Calculated properties

Mn3Cu3Sn2 in Amm2 by PBE => unit cell dimension a 4.353 Å, unit cell dimension b 5.583 Å, c lattice constant 9.717 Å, density 8.338 g/cm3, average distance from each atom to its closest neighbor 2.634 Å, mean interatomic distance between copper and its 12 nearest neighbouring atoms 2.748 Å
trigonal Zn₃CdO₄ in P3m1, No. 156 by LDA => unit cell dimension a 3.254 Å, c lattice constant 10.80 Å
trigonal TiNbN₂ in P3m1, No. 156 by PBEsol => unit cell dimension a 3.166 Å, c lattice constant 5.678 Å
α-aluminium oxide in R3̄c, No. 167, F substituting for O (FO), 1/24 substitution by PBEsol => unit cell dimension a 4.823 Å, c lattice constant 13.09 Å, doped-site bond distance d_avg, averaged over the 4 nearest neighbours 2.073 Å, per-atom volume change ΔV/V0 2.540 %
Ca3MnO4 in C2/m by PBEsol => unit cell dimension a 10.91 Å, unit cell dimension b 3.312 Å, c lattice constant 5.731 Å, density 3.893 g/cm3, average distance from each atom to its closest neighbor 2.304 Å, ∠(a, c) of the conventional cell 99.73 °
marcasite-type cobalt ditelluride by PBE => unit cell dimension a 5.358 Å, unit cell dimension b 6.335 Å, c lattice constant 3.939 Å, density 7.804 g/cm3, average distance from each atom to its closest neighbor 2.595 Å, shortest interatomic distance 2.595 Å [measured: a = 5.318, b = 6.319 Å (orthorhombic marcasite, single crystal, 293 K, Pnnm setting, single-crystal X-ray diffraction, on the paper's own axes), density 8 g/cm³ (marcasite, from X-ray cell)]
rhombohedral Zn₂AsBr in R3m, No. 160 by LDA => unit cell dimension a 4.045 Å, c lattice constant 19.82 Å, density 5.066 g/cm3, average distance from each atom to its closest neighbor 2.394 Å, shortest interatomic distance 2.309 Å
CuPt-type GaInAs₂, Sn substituting for Ga (SnGa), biaxially strained by +0.8% in the (0001) plane ({111} in cubic notation), substituted fraction 1/7 by PBE => unit cell dimension a 4.257 Å, c lattice constant 20.86 Å, doped-site bond distance d_avg, averaged over the 4 nearest neighbours 2.715 Å, per-atom volume change ΔV/V0 0.946 %
3R-copper indium oxide, Ge substituting for In (GeIn), 1/7 substitution by PBE => unit cell dimension a 3.321 Å, c lattice constant 17.57 Å, doped-site bond distance d_avg, averaged over the 6 nearest neighbours 1.983 Å, per-atom volume change ΔV/V0 -2.033 %
monoclinic TaAsO in P2₁/c, No. 14 by r2SCAN => unit cell dimension a 6.010 Å, unit cell dimension b 5.715 Å, c lattice constant 5.490 Å, density 9.703 g/cm3, average distance from each atom to its closest neighbor 2.198 Å, ∠(a, c) of the conventional cell 99.30 °
trigonal Zn₂EuP₂ in P3̄m1, No. 164 by PBEsol => unit cell dimension a 4.019 Å, c lattice constant 6.724 Å, density 6.086 g/cm3, average distance from each atom to its closest neighbor 2.516 Å, mean interatomic distance between phosphorus and its 4 nearest neighbouring atoms 2.434 Å [measured: a = 4.087 Å (trigonal CaAl2Si2-type, experimental lattice parameter from earlier work)]
orthorhombic SnGeSiN₄ in I2₁2₁2₁, No. 24, Ce substituting for Sn (CeSn), 1/4 substitution by PBEsol => unit cell dimension a 6.970 Å, unit cell dimension b 6.420 Å, c lattice constant 7.289 Å, doped-site bond distance d_avg, averaged over the 4 nearest neighbours 2.210 Å
hexagonal InNiTh in P6̄2m, No. 189, Pt substituting for Ni (PtNi) (next to 3 In and 6 Th), Pt doping level: 11.1% by r2SCAN => unit cell dimension a 7.373 Å, c lattice constant 4.144 Å, doped-site bond distance d_avg, averaged over the 9 nearest neighbours 3.006 Å, per-atom volume change ΔV/V0 1.171 %
orthorhombic ZnCu₃ in Pmmm, No. 47 by PBEsol => unit cell dimension a 2.582 Å, unit cell dimension b 3.593 Å, c lattice constant 5.105 Å, density 8.977 g/cm3, average distance from each atom to its closest neighbor 2.528 Å, shortest interatomic distance 2.508 Å
orthorhombic ReMo₃Te₈ in Pmm2, No. 25 by r2SCAN+rVV10 => unit cell dimension a 3.499 Å, unit cell dimension b 14.27 Å, c lattice constant 6.155 Å
monoclinic AlIn₅P₄As₂ in Cm, No. 8 by PBEsol => unit cell dimension a 7.189 Å, unit cell dimension b 12.48 Å, c lattice constant 7.184 Å